DFT results

VW2Be3 in P63/mmc
functional: r²SCAN
density: 10.66 g/cm³
energy above competing phases: 217 meV/atom
cohesive energy: 5.37 eV/atom
states at Fermi level: 0.47 per eV per atom

Na2ZnCl4 in I-4
functional: r²SCANh
formation energy: -1.75 eV per atom

Na3POS3 in Cmc21
functional: r²SCAN
volume: 20.2 Å³ per atom
lab value: volume = 20.36 Å³/atom (diffraction)

Sc4FeOsTl2 in P4/mmm
functional: r²SCAN
largest atomic moment: 2.37 μB
magnetisation: 0.08 T
size of the spin polarisation at Fermi level: 14 %
lead of parallel spins over the best other order: 15 meV per magnetic atom

Li5GaS4 in P21/m
functional: PBE
magnetic moment: 0.00 μB per atom

TbCr2Si2 in I4/mmm, non-spin-polarized
functional: PBE
volume: 15.8 Å³ per atom

BaAuRuO5 in Cmcm
functional: r²SCAN
largest atomic moment: 1.37 μB
magnetisation: 0.00 T
lead of parallel spins over the best other order: -135 meV per magnetic atom

SrPdIn2 in Cmcm
functional: PBE
volume: 25.3 Å³ per atom

(C4H8O2)(Br2) in C2/m
functional: r²SCAN+rVV10
magnetic moment: 0.00 μB per atom

NbGa4 in Cmcm
functional: PBE
density: 7.37 g/cm³
energy above competing phases: 115 meV/atom
cohesive energy: 3.62 eV/atom
states at Fermi level: 0.53 per eV per atom

Ag3TeBr in R3
functional: r²SCAN+rVV10
density: 7.13 g/cm³
energy above competing phases: 34 meV/atom
cohesive energy: 2.90 eV/atom

LaBiCo2O6 in P4mm
functional: r²SCAN+U
magnetic moment: 0.00 μB per atom

SrZnGe in P63/mmc
functional: PBE
volume: 25.0 Å³ per atom

TiTaNb in P4/nmm
functional: r²SCAN
magnetic moment: 0.00 μB per atom

NiF4 in C2/m
functional: r²SCAN
magnetic moment: 0.20 μB per atom

SrCaGd2O5 in Cmcm
functional: PBE
largest atomic moment: 6.76 μB
magnetisation: 0.00 T
lead of parallel spins over the best other order: -4.8 meV per magnetic atom

CrGe2O6 in Cmmm
functional: r²SCAN+U
remark: the magnetic order is undecided
largest atomic moment: 1.95 μB
magnetisation: 0.28 T
size of the spin polarisation at Fermi level: 100 %
lead of parallel spins over the best other order: 0.0 meV per magnetic atom

Mn3GeC in Pm-3m, non-spin-polarized
functional: r²SCAN
formation energy: 0.32 eV per atom

FeRe3O12 in I213
functional: r²SCAN+U
remark: the magnetic order is undecided
largest atomic moment: 4.04 μB
magnetisation: 0.12 T

FeCo2Ir2 in I4/mmm
functional: r²SCAN
formation energy: -0.03 eV per atom

MnAs2O7 in P-1
functional: r²SCAN+U
calculated band gap: 2.26 eV

Na2CaMnCl6 in R-3
functional: r²SCAN+U
calculated band gap: 4.64 eV

K4Fe2Te3O12 in P-3m1
functional: a learned potential, on a structure that the potential relaxed and DFT didn't
volume by a learned potential, on a structure that it relaxed and DFT didn't: 14.11 Å³ per atom
formation energy by a learned potential, on a structure that it relaxed and DFT didn't: -1.533 eV per atom
energy above rivals by a learned potential, on a structure that it relaxed and DFT didn't: 92 meV per atom

LuFeNi2B2 in Cmmm
functional: r²SCAN
largest atomic moment: 0.81 μB
magnetisation: 0.00 T
size of the spin polarisation at Fermi level: 0.0 %
lead of parallel spins over the best other order: -16 meV per magnetic atom